Computed values

## rock-salt CeN
r2SCAN+rVV10 results
maximum on-site magnetic moment: 0.56 μB
magnetization: 0.24 T
abs((N_↑ − N_↓)/(N_↑ + N_↓)) at EF: 64 %
ferromagnetic stabilization energy relative to the lowest competing magnetic order: 5 meV per magnetic atom

## Fe2P [P-62m]
r²SCAN results
maximum on-site magnetic moment: 2.46 μB
magnetization: 1.11 T
abs((N_↑ − N_↓)/(N_↑ + N_↓)) at EF: 63 %
experiment: ordered moment = 2.2 μB (for Fe, the largest, at the site with five P neighbours, by neutron diffraction), saturation moment per atom = 0.98 μB (single crystal, 4.2 K, magnetization along the principal axes)

## Ni6CdSb [P4/mmm]
r²SCAN results
remark: the magnetic order is undecided
maximum on-site magnetic moment: 0.60 μB
magnetization: 0.00 T
abs((N_↑ − N_↓)/(N_↑ + N_↓)) at EF: 0.0 %
ferromagnetic stabilization energy relative to the lowest competing magnetic order: -3.7 meV per magnetic atom

## ScMnCoSi2 [I-4m2]
r²SCAN results
maximum on-site magnetic moment: 2.84 μB
magnetization: 0.59 T
abs((N_↑ − N_↓)/(N_↑ + N_↓)) at EF: 57 %
ferromagnetic stabilization energy relative to the lowest competing magnetic order: 27 meV per magnetic atom